DFT results

DFT (PBEsol) run on Mg2CrSO8 (space group Amm2) (remark: doubtful) finished: direction-averaged hole mass m_h (harmonic mean) = 1.881 m_0
DFT-LDA run on AuCu2Cl3 (space group P3m1) (remark: doubtful: the gap is so narrow that the bands may be inverted) finished: direction-averaged hole mass m_h (harmonic mean) = 0.894 m_0
DFT (PBE) run on argutite (germania), +2.25% equibiaxial strain in (001) (remark: doubtful) finished: static dielectric constant ε_0 = 19 [expt.: unstrained GeO2 (P42/mnm): static permittivity = 14.5 (single crystal, in the basal plane, infrared reflectance)]
DFT (PBEsol) run on CoTiO2Br2, free-standing 2D crystal finished: density of states within about 0.2 eV of the Fermi energy = 0.395 states/eV per atom, degree of spin polarisation around E_F = -80.56 %, largest local magnetic moment (spin contribution) = 2.398 μB
revPBE run on K4Cd2CS2 (space group P4/mmm) finished: density of states within about 0.2 eV of the Fermi energy = 0.572 states/eV per atom
DFT (PBEsol) run on AlWCo4 (space group F-43m) finished: calculated energy gap = 0.0 eV
SevenNet-l3i5 (machine-learned potential) run on HgZn5Se6 (space group Pm), -1% biaxial strain in the (001) plane finished: volume per atom = 24 Å³/atom
DFT (PBEsol) run on δ-niobium nitride finished: calculated density = 8.464 g cm⁻³, average nearest-neighbor distance = 2.189 Å, lattice parameter a = 4.378 Å, shortest Nb–X distance (X any atom) = 2.189 Å [expt.: density = 8.41 g/cm³ (fcc, from lattice parameter), a = 4.39 Å (δ, cubic)]
DFT (PBE) run on Fe3Co4Ni2Ga3 (space group P-3m1) finished: calculated density = 8.531 g cm⁻³, average nearest-neighbor distance = 2.460 Å, lattice parameter a = 4.061 Å, lattice parameter c = 9.944 Å, mean distance between the Ga site and its first-shell neighbors = 2.611 Å
DFT (PBEsol) run on KScZr2O6 (space group Amm2), at the lattice parameters of KScTi2O6 (remark: doubtful) finished: effective mass of electrons = 1.55 m_0
SevenNet-l3i5 (machine-learned potential) run on Ta3WO8 (space group P2/m) (remark: doubtful: it relaxed to a cell whose proportions differ from the given one's by over 8%) finished: VRH shear modulus G = 65.66 GPa, polycrystalline Young's modulus (Hill) = 179.9 GPa
PET-OMAD-S (machine-learned potential) run on HfHgGa (space group P-6m2) finished: bulk modulus = 116 GPa
MACE-MPA-0 (machine-learned potential) run on Ba2NbTiO6 (space group P4/mmm) finished: bulk modulus = 158 GPa
MACE-MPA-0 (machine-learned potential) run on CoCuAl (space group Pmmm) (remark: without LO-TO splitting) finished: maximum zone-center phonon frequency (no LO-TO splitting) = 351 1/cm
DFT-LDA run on PbSnO2, free-standing 2D crystal, +0.5% in-plane uniaxial strain perpendicular to the shortest lattice vector finished: electron affinity = 2.5 eV
r2SCAN meta-GGA run on Sn2SeTe, free-standing 2D crystal, under an in-plane biaxial strain of +2% finished: strain energy = 8.137 meV/atom, avg. in-plane σ_2D (tension > 0) = 1.284 N/m
DFT (PBEsol) run on CsSrF3 (space group R-3c) finished: E_form = -3.5 eV per atom
DFT (PBE) run on wurtzite indium antimonide (space group P63mc) finished: volume per atom = 36 Å³/atom [expt.: InSb (F-43m): volume = 33.85 Å³/atom (diffraction)]
WC run on In4BrClI2 (space group Cm), at 1.5 GPa finished: volume per atom = 30 Å³/atom
DFT (PBEsol) run on MgZnSnO4 (space group Imma), at a pressure of 1.5 GPa (remark: doubtful) finished: direction-averaged hole mass m_h (harmonic mean) = 1.544 m_0
DFT (PBEsol) run on Pb5Ge11 (space group P3m1), +1% equibiaxial strain in (0001) (remark: doubtful: the k-mesh, or the interpolation on it, may be too coarse) finished: density of states within about 0.4 eV of the Fermi energy = 0.222 states/eV per atom
DFT (PBE) run on Co2GaAl (space group P4/mmm), +1.6% equibiaxial strain in (100) finished: density of states within about 0.2 eV of the Fermi energy = 0.563 states/eV per atom, avg. Fermi velocity v_F = 2.521 10⁵ m/s, strain energy = 4.573 meV/atom, half-trace of the in-plane stress tensor (compression negative) = 4.035 GPa
DFT-LDA run on Ge2SSe (space group Pmn21), biaxially strained by +2.4% in the (010) plane, cell otherwise fixed (remark: doubtful) finished: direction-averaged hole mass m_h (harmonic mean) = 0.358 m_0
DFT (PBEsol) run on Ti2Nb2VN5 (space group I4mm), +2% equibiaxial strain in (100) (remark: doubtful) finished: strain energy = 11.54 meV/atom
DFT (PBEsol) run on Na2AuNbO4 (space group P-6m2) (remark: doubtful: the k-mesh, or the interpolation on it, may be too coarse) finished: density of states within about 0.2 eV of the Fermi energy = 0.158 states/eV per atom
r2SCAN meta-GGA run on NiAg2 (space group Immm), at the lattice parameters of NiCu2 finished: density of states within about 0.2 eV of the Fermi energy = 0.351 states/eV per atom, avg. Fermi velocity v_F = 7.554 10⁵ m/s
DFT (PBE) run on GaAlN2 (space group R3m) finished: minimum optical phonon frequency ω_min at the Γ point (imaginary modes negative) = 176.8 1/cm, average electronic part of the relative permittivity = 5.223, direction-averaged n(0) = 2.285, birefringence (n_e − n_o) = -0.002 [expt.: Al0.5Ga0.5N (alloy, P63mc): electronic permittivity = 4.4 (film, in the basal plane, infrared ellipsometry)]
MACE-MPA-0 (machine-learned potential) run on Ge3C (space group P3m1) (remark: without LO-TO splitting) finished: maximum zone-center phonon frequency (no LO-TO splitting) = 509 1/cm
DFT (PBE) run on L12 Pt3Sn finished: volume per atom = 17 Å³/atom [expt.: volume = 16.00 Å³/atom (diffraction)]
DFT (PBEsol) run on Ag5FBr4 (space group I4/mmm) finished: E_form = -0.4 eV per atom
DFT (PBE) run on NbWCN (space group P3m1), +1.2% biaxial strain in the (0001) plane finished: density of states within about 0.4 eV of the Fermi energy = 0.412 states/eV per atom, strain energy = 6.334 meV/atom, half-trace of the in-plane stress tensor (compression negative) = 7.768 GPa
DFT (PBEsol) run on CuAu-ordered Ga2PAs, -1% equibiaxial strain in (100) finished: strain energy = 2.646 meV/atom, half-trace of the in-plane stress tensor (compression negative) = -1.736 GPa